DFT results

With HSE06@PBE, we obtain for ordered Sn0.625Ge0.375O (P4mm) (P4mm order with 50% unlike pairs) a computed electronic band gap of 1.30 eV.
With HSE06@PBE, we obtain for Ca2AsCl (P3m1) (-1.5% biaxial strain in the (0001) plane) a computed electronic band gap of 2.26 eV.
With WC, we obtain for gadolinium oxyselenide (Gd2O2Se) (I4/mmm) a computed electronic band gap of 1.86 eV. In experiments on Gd2O2Se (P-3m1), the band gap is 3.6 eV (powder).
With HSE06@PBE, we obtain for LuO3Y (I4/mcm) a computed electronic band gap of 4.55 eV.
With WC, we obtain for Al3AsSb2 (I-4m2) a computed electronic band gap of 0.90 eV.
Calculations on Zn2SeTe (Pm) (Pm order with 44% unlike pairs) with DFT-LDA yield a computed electronic band gap of 0.52 eV. In the lab, ZnSe0.5Te0.5 (alloy, F-43m) shows a band gap of 2.12 eV.
Calculations on Hf4Nb (P-3m1) (at 0.5 GPa) with r2SCAN meta-GGA yield a computed electronic band gap of 0.00 eV.
With DFT (PBE), we obtain for wurtzite ZnSe (P63mc) a computed electronic band gap of 1.40 eV. When it is measured, the band gap is 2.8 eV (wurtzite, 300 K, direct).
Calculations on Ga4S2SeTe (P3m1) (+1% biaxial strain in the (0001) plane) with r2SCAN meta-GGA yield a computed electronic band gap of 0.70 eV.
With HSE06@PBE, we obtain for cubic perovskite barium zirconate a computed electronic band gap of 5.11 eV. As measured, BaZrO3 (Pm-3m) has a band gap of 5.02 eV (powder, diffuse reflectance).
Calculations on As2CdSrZn (P3m1) (+1% biaxial strain in the (0001) plane) with DFT-LDA (remark: doubtful: the gap is so narrow that the bands may be crossed or inverted) yield a computed electronic band gap of 0.04 eV.
With GW (G0W0@PBE), we obtain for WZ aluminum arsenide a computed electronic band gap of 2.35 eV. In experiments on AlAs (F-43m), the band gap is 2.16 eV.
Calculations on a sheet of CuSnO2 (+0.8% uniaxial strain in its plane, at right angles to a shortest lattice vector) with DFT (PBE) yield a computed electronic band gap of 0.00 eV.
Calculations on Se2TaTe2W (P-6m2) with optB88-vdW yield a computed electronic band gap of 0.00 eV.
With DFT (PBEsol), we obtain for a sheet of HfSSe a computed electronic band gap of 0.64 eV.
Calculations on famatinite-type AsCu3Se4 with revTPSS yield a computed electronic band gap of 0.00 eV. In the lab, AsCu3Se4 (I-42m) shows a band gap of 0.88 eV (298 K).
With HSE06@PBE, we obtain for a 2D slab of GeSeSnTe a computed electronic band gap of 0.93 eV.
With HSE06 hybrid DFT, we obtain for wurtzite CdSe (P63mc) a computed electronic band gap of 1.59 eV. In the lab, it shows a band gap of 1.8 eV (295 K).
Calculations on beta-silicon nitride (-2.4% biaxial strain in the (0001) plane) with HSE06 hybrid DFT yield a computed electronic band gap of 5.31 eV. When unstrained Si3N4 (amorphous) is measured, the band gap is 5.0 eV (298 K).
With WC, we obtain for Al2InP3 (P3m1) a computed electronic band gap of 1.16 eV.
With DFT (PBE), we obtain for NbSi4TiV2 (Pmmm) (-1% biaxial strain in the (010) plane) a computed electronic band gap of 0.00 eV.
Calculations on AgWO3 (Pm-3m) with optB86b-vdW yield a computed electronic band gap of 0.00 eV.
With DFT (PBEsol), we obtain for a 2D slab of SeTeW a computed electronic band gap of 1.23 eV.
With r2SCAN meta-GGA, we obtain for barium copper sulfur fluoride (BaCuSF) (P4/nmm) a computed electronic band gap of 1.82 eV. As measured, BaCuSF (P4/nmm) has an optical gap of 3.2 eV (at about 300 K).